DFT results

rhombohedral GaLaO₃ [R3̄c], ε_[0001] = +0.75%, uniaxial / PBE / lattice constant a 5.586 Å / lattice constant c 13.56 Å / density 6.977 g/cm³ / mean distance to the nearest neighbour 2.087 Å / shortest distance from La to its first shell of neighbours 2.410 Å / longest distance from La to its first shell of neighbours 2.410 Å; vs measured: unstrained GaLaO3 (R-3c): a = 5.543, c = 13.433 Å (diffraction); unstrained GaLaO3 (perovskite, Pnma): density = 7.208 g/cm³ (from unit-cell volume)